Computed values

[DFT (r2SCAN)] (01-18) Li2CuIn2 surface (space group R-3m): work function = 3.62 eV
[DFT (r2SCAN)] (10-1) Ca2Zn2P3 surface (space group C2/m): ionization potential = 3.57 eV
[hybrid DFT (HSE06)] CuTiF6 (space group P-1): calculated band gap = 4.69 eV
[DFT (r2SCAN)] (001) K2Pd3S4 surface (space group Fddd): surface energy = 0.12 J/m²
[r2SCAN with independent particles and HSE06's gap, where absorption reaches 1 per μm] Ba2PtO3 (space group Imm2), gap: HSE06, wavelength: 589, thickness: 500 (remark: 0.60 eV above the gap): photon energy at which absorption reaches 1 per μm = 2.51 eV
[DFT (r2SCAN)] YCoGa5 (space group P4/mmm), (001) surface (remark: on the YGa side of (001), O next to Y, H to Ga and Y): barrier to splitting adsorbed H2O in r2SCAN = 0.70 eV, energy of H2O's fragments side by side in r2SCAN = -1.04 eV, transition-state energy for splitting H2O in r2SCAN = -0.134 eV
[r2SCAN+rVV10] Ba2TiS4 (space group P21/c), no spin: energy of formation = -2.13 eV per atom
[DFT-PBEsol] (010) ZrSi2 surface (space group Cmcm): surface energy = 1.91 J/m²
[DFT-PBEsol] BaAl5 (space group P6/mmm), (21-32) surface: work function = 3.57 eV
[r2SCAN+U+rVV10] triclinic CuWO4: calculated band gap = 2.06 eV [measured: band gap = 2.25 eV]
[DFT (r2SCAN)] (105) CdZn7Sn8As16 surface (space group I-4): surface energy = 0.74 J/m²
[DFT (r2SCAN)] Ti3InN (space group Pm-3m), (100) surface: adsorption energy of F by r2SCAN = -2.223 eV
[DFT (r2SCAN)] YCu5Sn (space group Pnma): shear modulus = 49 GPa, Young's modulus = 130 GPa
[r2SCAN+U] CaV2O4 (space group Fddd): calculated band gap = 1.16 eV [measured: CaV2O4 (calcium ferrite type, Pnma): optical gap = 0.07 eV (polycrystal, onset of interband conductivity, optical conductivity)]
[DFT (r2SCAN)] CsCl-type LaZn (space group Pm-3m): density = 6.42 g/cm³, energy above competing phases = -8 meV/atom, cohesive energy = 3.03 eV/atom, states at Fermi level = 0.98 per eV per atom
[DFT (r2SCAN)] Mn2P5O16 (space group P2/c): calculated band gap = 0.25 eV
[DFT (r2SCAN)] CuNi3O6 (space group R3): volume = 9.0 Å³ per atom
[DFT (r2SCAN)] AuSi29N40 (space group Pm): density = 3.52 g/cm³, cohesive energy = 5.85 eV/atom
[the study of doping limits (r2SCAN+rVV10, against HSE06's band edges)] NaGaGeS4 (space group P21/c): p-type doping limit above the valence-band top = 1.13 eV
[G0W0 from r2SCAN (with r2SCAN's spin-orbit coupling added)] CuAu-ordered GaAlAs2 (space group P-4m2): calculated least direct gap by G0W0 with spin-orbit coupling = 2.11 eV, calculated excess of the least direct gap over the band gap by G0W0 with spin-orbit coupling = 0.09 eV
[DFT (r2SCAN)] Ti3NbN2 (space group Cmcm): energy of formation = -1.33 eV per atom
[DFT (r2SCAN)] SrAl4O7 (space group C2/c): calculated least direct gap = 4.47 eV [measured: SrAl4O7 (C2/c): optical gap = 5.11 eV (powder, doped with 15% Dy3+, combustion synthesis, UV absorption)]
[DFT (r2SCAN)] RaCa2O3 (space group P-3m1): energy of formation = -2.86 eV per atom
[DFT (r2SCAN)] SrIr4B4 (space group P42/n): net moment = 0.00 μB per atom
[RPBE] (001) CaNiGe surface (space group P4/nmm): adsorption energy of OH by RPBE = -1.30 eV
[r2SCAN+rVV10] La7Ta3W4O30 (space group P-1): energy of formation = -3.29 eV per atom
[G0W0 from r2SCAN] Sr2YTaO6 (space group P21/c): calculated band gap by G0W0 = 6.17 eV [measured: band gap = 4.7 eV (powder, diffuse reflectance)]
[DFT (r2SCAN)] CuGe2P3 (space group Cc): shear modulus = 59 GPa, Young's modulus = 146 GPa
[hybrid DFT (HSE06)] Zn2GaO2N (space group Cmc21): energy of formation = -1.20 eV per atom
[DFT (r2SCAN)] (211) Ta2B surface (space group I4/m): surface energy = 3.19 J/m²
[DFT (r2SCAN)] Nb3Tc (space group Fm-3m), (211) surface: surface energy = 2.79 J/m²
[r2SCAN+U] BaV8O16 (space group P-1): free energy of adsorbed OH = 0.23 eV, overpotential of oxygen evolution = 1.27 V, free energy of the step from OH to O = 0.72 eV, distance from 1.6 eV of the free energy of the step from OH to O = 0.88 eV